Simulation summary

Compound, Symmetry, Case, Functional, Result, experiment
VNiF, #160, -0.75% biaxial strain in the (0001) plane, PBE, lattice constant a 2.601 Å; lattice constant c 17.60 Å; density 6.217 g/cm³; mean distance to the nearest neighbour 2.201 Å; shortest distance from Ni to its first shell of neighbours 2.444 Å; longest distance from Ni to its first shell of neighbours 2.601 Å, -
Na3SbS3, R3c, at 6 GPa, PBEsol, lattice constant a 11.22 Å; lattice constant c 7.360 Å; density 3.565 g/cm³; mean distance to the nearest neighbour 2.580 Å; shortest distance from Sb to its first shell of neighbours 2.467 Å; longest distance from Sb to its first shell of neighbours 2.467 Å, -
germanium difluoride, #62, -1.5% biaxial strain in the (010) plane, PBE+D3(BJ), lattice constant a 8.297 Å; lattice constant b 5.383 Å; lattice constant c 4.295 Å; density 3.830 g/cm³; mean distance to the nearest neighbour 1.906 Å; shortest distance from Ge to its first shell of neighbours 1.858 Å, "unstrained GeF2 (orthorhombic, P212121): density = 3.64 g/cm³ (298 K)"
PrV₄In₄Al₄, #139, -, PBE, lattice constant a 9.601 Å; lattice constant c 5.453 Å, -
perovskite-type rubidium niobate, #38, +2% biaxial strain in the (001) plane, PBEsol, lattice constant a 4.064 Å; lattice constant b 5.910 Å; lattice constant c 5.765 Å; density 5.429 g/cm³; mean distance to the nearest neighbour 2.084 Å; shortest distance from Nb to its first shell of neighbours 1.865 Å, "RbNbO3 (orthorhombic perovskite, Amm2): a = 3.994, b = 5.822, c = 5.865 Å (single crystal, 293 K, single-crystal XRD, on the paper's own axes)"
HfW2TiO8, Cmm2, -0.75% biaxial strain in the (001) plane, PBE, lattice constant a 6.807 Å; lattice constant b 6.827 Å; lattice constant c 5.981 Å; density 8.628 g/cm³; mean distance to the nearest neighbour 1.985 Å; shortest distance from Ti to its first shell of neighbours 1.980 Å, -
SnWO5, Pmn21, -1.5% uniaxial strain along [100], PBE, lattice constant a 3.759 Å; lattice constant b 3.896 Å; lattice constant c 13.79 Å; density 6.290 g/cm³; mean distance to the nearest neighbour 1.897 Å; shortest distance from Sn to its first shell of neighbours 1.958 Å, -
PtNi₃Si₄, #146, -3% biaxial strain in the (0001) plane, PBEsol, lattice constant a 6.307 Å; lattice constant c 8.244 Å; density 8.481 g/cm³; mean distance to the nearest neighbour 2.366 Å; shortest distance from Pt to its first shell of neighbours 2.435 Å; longest distance from Pt to its first shell of neighbours 2.834 Å, -
titanium dioxide, #62, +1.5% biaxial strain in the (001) plane, PBE, lattice constant a 6.067 Å; lattice constant b 3.828 Å; lattice constant c 8.852 Å; density 2.580 g/cm³; mean distance to the nearest neighbour 1.867 Å; shortest distance from Ti to its first shell of neighbours 1.817 Å, "unstrained TiO2 (rutile, P42/mnm): density = 4.25 g/cm³"
Y₂SrTiO₆, #155, at 8 GPa, PBEsol, lattice constant a 5.739 Å; lattice constant c 14.24 Å; density 5.020 g/cm³; mean distance to the nearest neighbour 2.005 Å; shortest distance from Y to its first shell of neighbours 2.108 Å; longest distance from Y to its first shell of neighbours 2.309 Å, -
SrTiO3, Amm2, -, PBEsol, lattice constant a 3.889 Å; lattice constant b 5.510 Å; lattice constant c 5.515 Å; density 5.156 g/cm³; mean distance to the nearest neighbour 2.066 Å; shortest distance from Ti to another atom 1.899 Å, SrTiO3 (Pm-3m): density = 5.13 g/cm³ (specific gravity)
Ni₃AgCuIn, #187, at 5 GPa, PBEsol, lattice constant a 4.208 Å; lattice constant c 5.035 Å; density 9.944 g/cm³; mean distance to the nearest neighbour 2.458 Å; shortest distance from Cu to its first shell of neighbours 2.429 Å; longest distance from Cu to its first shell of neighbours 2.735 Å, -
La₂YLuO₆, #156, -, PBE, lattice constant a 3.798 Å; lattice constant c 12.06 Å; density 7.029 g/cm³; mean distance to the nearest neighbour 2.316 Å, -
NiAs-type SnCu, -, +0.5% uniaxial strain along [0001], r2SCAN, lattice constant a 4.139 Å; lattice constant c 5.029 Å; density 8.113 g/cm³; mean distance to the nearest neighbour 2.607 Å; shortest distance from Cu to its first shell of neighbours 2.515 Å; longest distance from Cu to its first shell of neighbours 2.700 Å, "unstrained SnCu (NiAs type, P63/mmc): a = 4.198, c = 5.096 Å"
wolframite nickel tungstate, -, -2% biaxial strain in the (100) plane, PBEsol, lattice constant a 4.637 Å; lattice constant b 5.513 Å; lattice constant c 4.809 Å; density 8.282 g/cm³; mean distance to the nearest neighbour 1.879 Å; shortest distance from O to its first shell of neighbours 1.820 Å, "NiWO4 (P2/c): a = 4.599, b = 5.661, c = 4.907 Å (powder, on the paper's own axes)"
Ti2CS, P63/mmc, -, PBE, lattice constant a 3.204 Å; lattice constant c 11.26 Å; density 4.637 g/cm³; mean distance to the nearest neighbour 2.248 Å; shortest distance from S to its first shell of neighbours 2.512 Å; longest distance from S to its first shell of neighbours 2.512 Å, "a = 3.216, c = 11.22 Å (211 MAX phase), density = 4.62 g/cm³ (theoretical density from lattice parameters)"
Li₄Mn₃NiO₈, #12, -, PBE+U, lattice constant a 10.13 Å; lattice constant b 5.989 Å; lattice constant c 6.003 Å; β of the conventional cell 125.8 °, -
B2 MgAg, Pm-3m, at 8 GPa, PBEsol, lattice constant a 3.187 Å; density 6.782 g/cm³; mean distance to the nearest neighbour 2.760 Å; shortest distance from Ag to its first shell of neighbours 2.760 Å; longest distance from Ag to its first shell of neighbours 2.760 Å; change in volume -8.461 %, "MgAg (beta', Pm-3m) at ambient pressure: density = 6.05 g/cm³ (single crystal, 250 K); MgAg (CsCl type (B2), Pm-3m) at ambient pressure: a = 3.305 Å"
Cs₂SnGeBr₆, #83, -, PBEsol, lattice constant a 7.915 Å; lattice constant c 5.641 Å; density 4.401 g/cm³; mean distance to the nearest neighbour 2.972 Å; shortest distance from Br to its first shell of neighbours 2.735 Å; longest distance from Br to its first shell of neighbours 2.886 Å, -
MgZnO2, P3m1, at 7.5 GPa, PBE, lattice constant a 3.223 Å; lattice constant c 10.33 Å; density 4.351 g/cm³; mean distance to the nearest neighbour 1.959 Å; shortest distance from O to its first shell of neighbours 1.947 Å; longest distance from O to its first shell of neighbours 1.977 Å, -
K₃CaNi₂F₉, #123, -, PBE+U, lattice constant a 4.236 Å; lattice constant c 12.50 Å, -
H₂CdGeO₄, #6, -, PBEsol, lattice constant a 4.565 Å; lattice constant b 3.036 Å; lattice constant c 5.135 Å; density 5.863 g/cm³; mean distance to the nearest neighbour 1.401 Å; β of the conventional cell 92.53 °, -
MgLu₂O₄, #139, at 4.5 GPa, LDA, lattice constant a 3.635 Å; lattice constant c 11.23 Å; density 9.815 g/cm³; mean distance to the nearest neighbour 1.950 Å; shortest distance from O to its first shell of neighbours 1.817 Å; longest distance from O to its first shell of neighbours 2.057 Å, -
niobium indium carbide MAX phase, -, -, r2SCAN, lattice constant a 3.182 Å; lattice constant c 14.44 Å; density 8.197 g/cm³; mean distance to the nearest neighbour 2.401 Å; shortest distance from In to its first shell of neighbours 3.040 Å; longest distance from In to its first shell of neighbours 3.182 Å, "a = 3.17 Å (MAX phase), density = 8.29 g/cm³ (X-ray diffraction)"
Ni₂GaAs, #31, -, PBE, lattice constant a 3.473 Å; lattice constant b 5.450 Å; lattice constant c 5.846 Å; density 7.864 g/cm³; mean distance to the nearest neighbour 2.368 Å; shortest distance from Ni to its first shell of neighbours 2.332 Å, -
Sc₂TaNbSe₆, #146, -, PBE, lattice constant a 6.321 Å; lattice constant c 19.58 Å; density 6.158 g/cm³; mean distance to the nearest neighbour 2.655 Å; shortest distance from Sc to its first shell of neighbours 2.665 Å; longest distance from Sc to its first shell of neighbours 2.700 Å, -
TiHf₂NbO₈, #3, +1.5% uniaxial strain along [010], PBEsol, lattice constant a 5.506 Å; lattice constant b 5.642 Å; lattice constant c 5.716 Å; density 6.646 g/cm³; mean distance to the nearest neighbour 1.997 Å; shortest distance from O to its first shell of neighbours 1.966 Å, -
Mn₂IrPd, #12, -1% biaxial strain in the (001) plane, PBEsol, lattice constant a 8.503 Å; lattice constant b 2.733 Å; lattice constant c 4.637 Å; density 12.80 g/cm³; mean distance to the nearest neighbour 2.589 Å; shortest distance from Ir to its first shell of neighbours 2.584 Å, -
matlockite PbFCl, -, -4.5% uniaxial strain along [001], PBEsol, lattice constant a 4.139 Å; lattice constant c 6.870 Å; density 7.383 g/cm³; mean distance to the nearest neighbour 2.687 Å; shortest distance from Pb to its first shell of neighbours 2.518 Å; longest distance from Pb to its first shell of neighbours 2.518 Å, "unstrained PbFCl (matlockite, P4/nmm): a = 4.1, c = 7.22 Å (single crystal, X-ray rotation and Laue), density = 7.12 g/cm³ (measured specific gravity)"
HgZnSSe, #156, -0.8% biaxial strain in the (0001) plane, PBEsol, lattice constant a 4.012 Å; lattice constant c 13.57 Å; density 6.619 g/cm³; mean distance to the nearest neighbour 2.441 Å; shortest distance from Hg to its first shell of neighbours 2.504 Å; longest distance from Hg to its first shell of neighbours 2.616 Å, -
GeSi₂N₄, #6, +1% uniaxial strain along [010], LDA, lattice constant a 7.714 Å; lattice constant b 2.986 Å; lattice constant c 7.724 Å; density 3.973 g/cm³; mean distance to the nearest neighbour 1.750 Å; shortest distance from Si to its first shell of neighbours 1.716 Å, -
SnSSe, -, two-dimensional (2D) nanosheet, PBEsol, lattice constant a 3.727 Å; lattice constant b 19.33 Å; mean distance to the nearest neighbour 2.617 Å; height between the outermost atoms 3.259 Å, -